r²SCAN gives Ir2Ru4MoW [Amm2] an electron-phonon coupling constant λ of 0.358 and an electrons' mean free path at 300 K of 8.726 nm.
r²SCAN predicts that TiHf2N [Immm] has an electron-phonon coupling constant λ of 0.320 and an electrons' mean free path at 300 K of 6.268 nm.
r²SCAN predicts that CuIr3 [Cmmm] has an electron-phonon coupling constant λ of 0.902 and an electrons' mean free path at 300 K of 2.676 nm.
GGA-PBEsol gives NbTi3CN3 [Pmm2] (in the unit cell of Ti3VCN3) an electron-phonon coupling constant λ of 0.597 and an electrons' mean free path at 300 K of 5.234 nm.
GGA-PBEsol gives NiPtV6 [Pm-3] (remark: doubtful) an electron-phonon coupling constant λ of 0.688 and an electrons' mean free path at 300 K of 1.363 nm.
GGA-PBEsol gives VSi [P213] an electron-phonon coupling constant λ of 0.314 and an electrons' mean free path at 300 K of 5.686 nm.
r²SCAN gives ordered Mg0.5Zn0.5Pt3 [Fm-3m] an electron-phonon coupling constant λ of 0.564 and an electrons' mean free path at 300 K of 5.078 nm.
r²SCAN gives Cu3Pd2 [C2/m] an electron-phonon coupling constant λ of 0.090 and an electrons' mean free path at 300 K of 42.42 nm.
GGA-PBEsol predicts that LuRu2 [Fd-3m] (remark: doubtful) has an electron-phonon coupling constant λ of 0.792 and an electrons' mean free path at 300 K of 2.389 nm.
r²SCAN predicts that PdGeTe [F-43m] has an electron-phonon coupling constant λ of 0.131 and an electrons' mean free path at 300 K of 20.40 nm.
GGA-PBEsol gives AgCuSrBa [F-43m] (in the unit cell of BaSrPdAg) an electron-phonon coupling constant λ of 0.474 and an electrons' mean free path at 300 K of 5.135 nm.
GGA-PBEsol gives NbW [Fd-3m] an electron-phonon coupling constant λ of 0.269 and an electrons' mean free path at 300 K of 15.29 nm.
Experimentally, Mo2C (Pbcn) has an electron–phonon coupling constant of 0.51 (polycrystal, by McMillan's formula, inverted McMillan formula). GGA-PBEsol gives molybdenum hemicarbide [Pnnm] an electron-phonon coupling constant λ of 0.637 and an electrons' mean free path at 300 K of 4.289 nm.
r²SCAN gives CuAg3 [Pmm2] an electron-phonon coupling constant λ of 0.227 and an electrons' mean free path at 300 K of 27.57 nm.
GGA-PBEsol gives nickel disilicide [Fm-3m] an electron-phonon coupling constant λ of 0.269 and an electrons' mean free path at 300 K of 13.46 nm.
r²SCAN predicts that Sc3S4 [I4/mmm] (-1.6% isotropic strain within the (100) plane) has an electron-phonon coupling constant λ of 0.248 and an electrons' mean free path at 300 K of 10.09 nm.
r²SCAN predicts that IrMoVTi [F-43m] has an electron-phonon coupling constant λ of 0.154 and an electrons' mean free path at 300 K of 18.70 nm.
r²SCAN predicts that AuCu4Hf [F-43m] (in the unit cell of HfNi4Au) has an electron-phonon coupling constant λ of 0.442 and an electrons' mean free path at 300 K of 4.884 nm.
r²SCAN predicts that AgCuCa [Imma] (remark: doubtful) has an electron-phonon coupling constant λ of 0.384.
GGA-PBEsol gives NiCoB2 [Amm2] (under 12 GPa) an electron-phonon coupling constant λ of 0.334 and an electrons' mean free path at 300 K of 6.689 nm.
GGA-PBEsol gives AlV [P21/m] an electron-phonon coupling constant λ of 0.488 and an electrons' mean free path at 300 K of 5.392 nm.
r²SCAN gives RhMoNbTa [F-43m] an electron-phonon coupling constant λ of 0.935 and an electrons' mean free path at 300 K of 2.676 nm.
r²SCAN gives In2NAs [P3m1] ((10-10) biaxial strain, ε_∥ = +3%, ε_⊥ = 0) (remark: doubtful) an electron-phonon coupling constant λ of 0.261 and an electrons' mean free path at 300 K of 10.76 nm.
GGA-PBEsol gives ZrNi4Sn [F-43m] (on the lattice of ZrNi4Zn) an electron-phonon coupling constant λ of 0.372 and an electrons' mean free path at 300 K of 4.160 nm.
r²SCAN gives Ti3ZrSi2Ge2 [Pm] an electron-phonon coupling constant λ of 0.171 and an electrons' mean free path at 300 K of 12.10 nm.
GGA-PBEsol predicts that Co2MoW2Ta [Fmm2] (in the unit cell of TaNb2MoCo2) has an electron-phonon coupling constant λ of 0.716 and an electrons' mean free path at 300 K of 1.780 nm.
GGA-PBEsol gives Zr4C3O [Cmmm] (in the unit cell of Ti4C3O) an electron-phonon coupling constant λ of 0.338 and an electrons' mean free path at 300 K of 16.10 nm.
GGA-PBEsol gives VPd2Cu [P4/mmm] (remark: doubtful) an electron-phonon coupling constant λ of 0.520.
r²SCAN gives AlRu3Ti2 [Cmmm] an electron-phonon coupling constant λ of 0.276 and an electrons' mean free path at 300 K of 11.62 nm.
GGA-PBEsol gives YZn2 [Fd-3m] an electron-phonon coupling constant λ of 0.535 and an electrons' mean free path at 300 K of 3.920 nm.
r²SCAN predicts that ReNbTa2 [Fm-3m] has an electron-phonon coupling constant λ of 0.408 and an electrons' mean free path at 300 K of 9.329 nm.
GGA-PBEsol gives Sr4As [Pm-3m] (on the lattice of Ba4As) (remark: doubtful) an electron-phonon coupling constant λ of 0.420 and an electrons' mean free path at 300 K of 2.823 nm.